Formula & Space group & experiment & Method & Remark & Result \\
\hline
orthorhombic In₄GaP₃As₂ & Imm2 & - & PBEsol & without LO-TO splitting & highest phonon wavenumber at q = 0 (without LO–TO splitting) 327 cm⁻¹ \\
tetragonal Zn₂GeSiP₄ & I4̄ & - & SevenNet-l3i5 (machine-learned potential) & - & E_form -0.28 eV atom⁻¹ \\
orthorhombic Ba₄Pt₂ZnCuSb₄ & Imm2 & - & MACE-MPA-0 (machine-learned potential) & - & mean atomic volume 30.4 A^3/atom \\
tetragonal Be₂SnSiAs₄ & I4̄ & - & vdW-DF-cx & - & mean atomic volume 20.7 A^3/atom \\
tetragonal Sc₄HfAg & P4/mmm & - & vdW-DF2 & - & mean atomic volume 23.5 A^3/atom \\
tetragonal BaHgAsH & P4/nmm & - & LDA & - & mean atomic volume 20.7 A^3/atom \\
tetragonal KCuO & I4/mmm & volume 19.82 Å³/atom (diffraction) & r2SCAN+rVV10 & - & mean atomic volume 19.1 A^3/atom \\
Pb2HfSnO6 & Imm2 & - & HSE06 & - & computed energy gap 2.90 eV \\